Calculated properties

Ga₇InSb₈ (space group R3m)
functional: r2SCAN meta-GGA
mean atomic volume: 29.6 A^3/atom

As₂MoV (space group P-3m1)
functional: HSE06 hybrid DFT
elastic-constant Debye temperature TD: 520.7 K

AlCaNiSi₂ (space group I-4m2), same cell size and shape as CaPdAlSi₂
functional: HSE06 hybrid DFT
frequency of the lowest Γ-point optical mode (negative values denote imaginary frequencies): 81.30 1/cm

F₆KRh (space group R-3)
functional: BLYP
density of electronic states g(E) within roughly 0.2 eV on either side of the Fermi level: 0.920 states/eV per atom
electron spin polarization in an energy window around EF: -100 %
highest spin magnetic moment among all atomic sites: 1.184 Bohr magnetons

Ba₂NRuZn (space group P4/mmm)
functional: HSE06 hybrid DFT
density of electronic states g(E) within roughly 0.2 eV on either side of the Fermi level: 0.476 states/eV per atom
G_VRH: 29.25 GPa
polycrystalline Young's modulus (Hill): 75.40 GPa
c11: 97.53 GPa
c12: 13.15 GPa
c13: 25.72 GPa

Ge₃Sn (space group R3m), ε_biax = +1% in the (0001) plane
functional: DFT (PBEsol)
density of electronic states g(E) within roughly 0.2 eV on either side of the Fermi level: 0.074 states/eV per atom
E_strain: 2.078 meV atom⁻¹
mean in-plane stress σ∥ (positive = tensile): 1.262 GPa

CoRh₇ (space group Fm-3m)
functional: DFT (PBEsol)
remark: not the ground state
density of electronic states g(E) within roughly 0.2 eV on either side of the Fermi level: 1.339 states/eV per atom
electron spin polarization in an energy window around EF: 1.64 %
G_VRH: 158.4 GPa
polycrystalline Young's modulus (Hill): 399.2 GPa
c11: 426.1 GPa
c12: 202.2 GPa

Co₃GePdSi₃ (space group R3)
functional: r2SCAN+rVV10
calculated band-gap energy: 0.00 eV

Al₂BeSeTe₃ (space group P1), +3% [100] uniaxial strain, lateral dimensions fixed
functional: r2SCAN meta-GGA
calculated Eg (direct): 2.147 eV

caesium niobate (space group R3m)
functional: DFT (PBEsol)
mean atomic volume: 14.8 A^3/atom
expt.: CsNbO3 (P21/c): volume 18.67 Å³/atom (diffraction)

InAsO3 (space group R3m)
functional: DFT (PBEsol)
εs: 7.9

Y3AgAuIn (space group I4/mmm)
functional: r2SCAN meta-GGA
mean atomic volume: 24.4 A^3/atom

CoIrSi₂ (space group Pmn2₁), same cell size and shape as IrPdSi₂
functional: DFT (PBEsol)
density of electronic states g(E) within roughly 0.2 eV on either side of the Fermi level: 0.807 states/eV per atom

AlGa₃P₂Sb₂ (space group R3m), same cell size and shape as Ga₃AlAs₂Sb₂
functional: SevenNet-0 (machine-learned potential)
remark: without LO-TO splitting
ω_max(Γ): 396 1/cm

CaCdCu (space group P4/nmm)
functional: r2SCAN meta-GGA
density of electronic states g(E) within roughly 0.2 eV on either side of the Fermi level: 0.498 states/eV per atom
orientationally averaged unscreened plasma frequency: 5.676 eV
intraband plasma energy for polarisation parallel to the basal plane: 6.407 eV
c-axis Drude plasma frequency: 3.816 eV
orientation-averaged ρλ product: 11.84 10⁻¹⁶ Ω m²
ρ0λ within the basal plane: 9.408 10⁻¹⁶ Ω m²

Sr2Mg4Bi3Sb (space group Amm2)
functional: r2SCAN meta-GGA
maximum zone-centre phonon frequency ω_max of the modelled cell: 298.0 1/cm
energy of mixing ΔE_mix (reference states: SrMg₂Bi₂ and SrMg₂Sb₂, both in space group I4/mmm): 1.011 meV atom⁻¹